Simulation summary

HfVO$_4$ (space group Pc), (001)-plane biaxial strain: -1% by DFT-r2SCAN => a-axis lattice constant 4.816 Å, length of lattice vector b 4.862 Å, c 5.360 Å, density 7.804 g/cm³, average nearest-neighbour interatomic distance 1.887 Å, shortest center-to-vertex distance in the O coordination polyhedron 1.802 Å
ScInN2 (space group R-3m) by DFT-PBEsol => a-axis lattice constant 3.249 Å, c 15.55 Å, density 6.582 g/cm³, average nearest-neighbour interatomic distance 2.261 Å, shortest center-to-vertex distance in the Sc coordination polyhedron 2.241 Å, distance from Sc to its farthest first-shell neighbor 2.241 Å
Y$_2$NiTiO$_6$ (space group P4/mmm) by DFT-PBE (remark: not the ground state) => a-axis lattice constant 3.833 Å, c 7.711 Å, density 5.577 g/cm³, average nearest-neighbour interatomic distance 2.045 Å
soda ash (space group P6$_3$/mmc), (0001)-plane biaxial strain: +1.5% by DFT-PBE => a-axis lattice constant 5.352 Å, c 6.248 Å, density 2.271 g/cm³, average nearest-neighbour interatomic distance 1.710 Å, shortest center-to-vertex distance in the C coordination polyhedron 1.299 Å, distance from C to its farthest first-shell neighbor 1.299 Å; vs expt.: unstrained Na2CO3 (C2/m): density 2.532 g/cm³ (at STP); unstrained Na2CO3 (α, Na2SO4(I) type, P63/mmc): a = 5.22, c = 6.75 Å (high-temperature hexagonal phase)
ZrPt2NiGe4 (space group Pm), +1% uniaxial strain along [010] by DFT-PBEsol => a-axis lattice constant 5.764 Å, length of lattice vector b 3.801 Å, c 6.030 Å, density 10.44 g/cm³, average nearest-neighbour interatomic distance 2.478 Å, shortest center-to-vertex distance in the Pt coordination polyhedron 2.513 Å
GeSiO$_4$ (space group P2$_1$/c) by DFT-PBEsol => a-axis lattice constant 4.588 Å, length of lattice vector b 4.571 Å, c 4.590 Å, density 5.686 g/cm³, average nearest-neighbour interatomic distance 1.816 Å, β angle of the conventional unit cell 92.11 deg
CdAs2 (space group I4122), +2% biaxial strain in the (001) plane by DFT-r2SCAN => a-axis lattice constant 8.215 Å, c 4.644 Å, density 5.558 g/cm³, average nearest-neighbour interatomic distance 2.546 Å, shortest center-to-vertex distance in the As coordination polyhedron 2.446 Å, distance from As to its farthest first-shell neighbor 2.745 Å; vs expt.: unstrained CdAs2 (I4122): density 5.86 g/cm³ (293 K); unstrained CdAs2 (tetragonal, I4122): a = 7.954, c = 4.678 Å (300 K)
Ga$_6$NP$_5$ (space group C222), (001)-plane biaxial strain: +1.2% by DFT-PBE => a-axis lattice constant 5.420 Å, length of lattice vector b 16.16 Å, c 5.297 Å, density 4.204 g/cm³, average nearest-neighbour interatomic distance 2.247 Å, shortest center-to-vertex distance in the P coordination polyhedron 2.351 Å
Au$_3$In$_4$Sn$_2$ (space group P$\bar{3}$m1), +1.5% strain applied along the [0001] axis by DFT-r2SCAN => a-axis lattice constant 4.629 Å, c 11.79 Å, density 9.770 g/cm³, average nearest-neighbour interatomic distance 2.858 Å, shortest center-to-vertex distance in the Sn coordination polyhedron 2.879 Å, distance from Sn to its farthest first-shell neighbor 2.900 Å
NiAg$_2$Al$_5$ (space group Pmm2), (001)-plane biaxial strain: -2.4% by DFT-PBEsol => a-axis lattice constant 2.916 Å, length of lattice vector b 3.698 Å, c 11.19 Å, density 5.635 g/cm³, average nearest-neighbour interatomic distance 2.603 Å, shortest center-to-vertex distance in the Ag coordination polyhedron 2.515 Å
MgZnO$_2$ (space group P3m1), -1% strain applied along the [1$\bar{1}$00] axis by DFT-PBE => a-axis lattice constant 3.278 Å, c 5.224 Å, density 4.127 g/cm³, average nearest-neighbour interatomic distance 1.992 Å, shortest center-to-vertex distance in the Zn coordination polyhedron 2.006 Å, distance from Zn to its farthest first-shell neighbor 2.008 Å
delta-Al$_3$Ni$_2$ by DFT-PBE => a-axis lattice constant 4.042 Å, c 4.906 Å, density 4.745 g/cm³, average nearest-neighbour interatomic distance 2.445 Å; vs expt.: a = 4.036, c = 4.9 Å, density 4.9 g/cm³
Hf$_2$ZrNb$_2$N$_5$ (space group Immm), (001)-plane biaxial strain: +1.5% by DFT-PBEsol => a-axis lattice constant 3.196 Å, length of lattice vector b 4.519 Å, c 15.62 Å, density 10.36 g/cm³, average nearest-neighbour interatomic distance 2.222 Å, shortest center-to-vertex distance in the N coordination polyhedron 2.200 Å
Pt$_{10}$In$_2$CS (space group Pmmm), under an applied pressure of 6 GPa by DFT-PBE => a-axis lattice constant 4.069 Å, length of lattice vector b 6.982 Å, c 7.548 Å, density 17.23 g/cm³, average nearest-neighbour interatomic distance 2.477 Å, shortest center-to-vertex distance in the In coordination polyhedron 2.757 Å
La2CoTiO6 (space group P4/mmm) by DFT-PBEsol => a-axis lattice constant 3.876 Å, c 7.571 Å, density 7.016 g/cm³, average nearest-neighbour interatomic distance 2.050 Å
ferrous sulfide (space group P4/nmm), (001)-plane biaxial strain: -0.8% by PBE+D3(BJ) => a-axis lattice constant 3.550 Å, c 4.907 Å, density 4.721 g/cm³, average nearest-neighbour interatomic distance 2.165 Å, shortest center-to-vertex distance in the S coordination polyhedron 2.165 Å, distance from S to its farthest first-shell neighbor 2.165 Å; vs expt.: unstrained FeS (PbO structure, P4/nmm): a = 3.68, c = 5.031 Å; unstrained FeS (mackinawite, P4/nmm): density 4.3 g/cm³ (natural mineral, minor Ni, calculated from X-ray cell)
TlInSeTe (space group Ima2), -2% biaxial strain in the (010) plane by DFT-PBEsol => a-axis lattice constant 6.797 Å, length of lattice vector b 8.367 Å, c 8.040 Å, density 7.638 g/cm³, average nearest-neighbour interatomic distance 2.860 Å, shortest center-to-vertex distance in the Tl coordination polyhedron 3.398 Å
GaBP2 (space group P-4m2) by DFT-r2SCAN => a-axis lattice constant 3.488 Å, c 5.144 Å, density 3.781 g/cm³, average nearest-neighbour interatomic distance 2.113 Å
Ta$_3$W$_3$N$_4$ (space group P4mm), +1% strain applied along the [110] axis by DFT-r2SCAN => a-axis lattice constant 3.043 Å, c 12.69 Å, density 16.26 g/cm³, average nearest-neighbour interatomic distance 2.183 Å, shortest center-to-vertex distance in the N coordination polyhedron 2.167 Å, distance from N to its farthest first-shell neighbor 2.285 Å
SiGe (space group Pmna), -1% biaxial strain in the (001) plane by DFT-r2SCAN => a-axis lattice constant 3.886 Å, length of lattice vector b 7.772 Å, c 5.585 Å, density 3.966 g/cm³, average nearest-neighbour interatomic distance 2.371 Å, shortest center-to-vertex distance in the Si coordination polyhedron 2.349 Å
Zr6CoAl2 (space group P-62m), +3% uniaxial strain along [11-20] by DFT-PBEsol => a-axis lattice constant 7.858 Å, c 3.261 Å, density 6.171 g/cm³, average nearest-neighbour interatomic distance 2.756 Å, shortest center-to-vertex distance in the Zr coordination polyhedron 2.560 Å, distance from Zr to its farthest first-shell neighbor 3.274 Å; vs expt.: unstrained Zr6CoAl2 (β1-K2UF6 type, P-62m): a = 7.93, c = 3.31 Å (X-ray powder diffraction), density 6.08 g/cm³ (X-ray density, X-ray powder diffraction)
Mn$_3$Fe$_3$Sn$_2$ (space group P$\bar{6}$m2) by DFT-PBE => a-axis lattice constant 5.478 Å, c 4.273 Å, density 8.521 g/cm³, average nearest-neighbour interatomic distance 2.534 Å, shortest center-to-vertex distance in the Sn coordination polyhedron 2.743 Å, distance from Sn to its farthest first-shell neighbor 2.762 Å
GaAlB$_2$N$_4$ (space group R3m) by DFT-PBEsol => a-axis lattice constant 2.865 Å, c 28.22 Å, density 4.330 g/cm³, average nearest-neighbour interatomic distance 1.658 Å
Sr2Hg4CdIn (space group R-3m) by DFT-PBEsol => a-axis lattice constant 5.221 Å, c 25.73 Å, density 9.880 g/cm³, average nearest-neighbour interatomic distance 3.181 Å, shortest center-to-vertex distance in the In coordination polyhedron 3.212 Å, distance from In to its farthest first-shell neighbor 3.692 Å
EuBi$_3$ (space group P4/mmm), (001)-plane biaxial strain: -0.75% by DFT-PBEsol (remark: doubtful: the k-mesh, or the interpolation on it, may be too coarse) => a-axis lattice constant 4.859 Å, c 5.031 Å, average nearest-neighbour interatomic distance 3.436 Å, shortest center-to-vertex distance in the Bi coordination polyhedron 3.436 Å, distance from Bi to its farthest first-shell neighbor 3.497 Å
Na2FeO4 (space group Cmcm), spins ferromagnetic by DFT-PBE => a-axis lattice constant 5.899 Å, length of lattice vector b 9.352 Å, c 7.222 Å, density 2.764 g/cm³, average nearest-neighbour interatomic distance 1.865 Å; vs expt.: Na2FeO4 (Cmcm): a = 5.675, b = 9.349, c = 7.16 Å (powder, diffraction cell quoted from ICSD 50478, on the paper's own axes)
FeNiCl$_4$ (space group C2/m), -1.6% strain applied along the [010] axis by rev-vdW-DF2 => a-axis lattice constant 11.66 Å, length of lattice vector b 3.414 Å, c 6.088 Å, density 3.565 g/cm³, average nearest-neighbour interatomic distance 2.405 Å, shortest center-to-vertex distance in the Cl coordination polyhedron 2.390 Å
HfNb$_2$VO$_8$ (space group Cmmm) by DFT-PBEsol => a-axis lattice constant 6.660 Å, length of lattice vector b 6.756 Å, c 6.076 Å, density 6.599 g/cm³, average nearest-neighbour interatomic distance 2.006 Å, shortest center-to-vertex distance in the O coordination polyhedron 1.986 Å
Zn$_2$Hg$_2$Se$_3$Te (space group Pm), under an applied pressure of 6 GPa by DFT-PBEsol => a-axis lattice constant 6.797 Å, length of lattice vector b 4.133 Å, c 6.843 Å, density 7.744 g/cm³, average nearest-neighbour interatomic distance 2.449 Å, shortest center-to-vertex distance in the Te coordination polyhedron 2.553 Å
SnCd$_2$Se$_3$ (space group I4/mmm) by DFT-PBE => a-axis lattice constant 4.149 Å, c 17.44 Å, density 6.421 g/cm³, average nearest-neighbour interatomic distance 2.862 Å, shortest center-to-vertex distance in the Se coordination polyhedron 2.827 Å, distance from Se to its farthest first-shell neighbor 2.961 Å
TiMoS$_3$Se (space group P3m1) by PBE+D3(BJ) => a-axis lattice constant 3.248 Å, c 12.07 Å, density 4.802 g/cm³, average nearest-neighbour interatomic distance 2.428 Å
Fe$_6$GaSb (space group P$\bar{6}$m2), moments aligned ferromagnetically by DFT-PBE => a-axis lattice constant 5.310 Å, c 4.284 Å, density 8.358 g/cm³, average nearest-neighbour interatomic distance 2.538 Å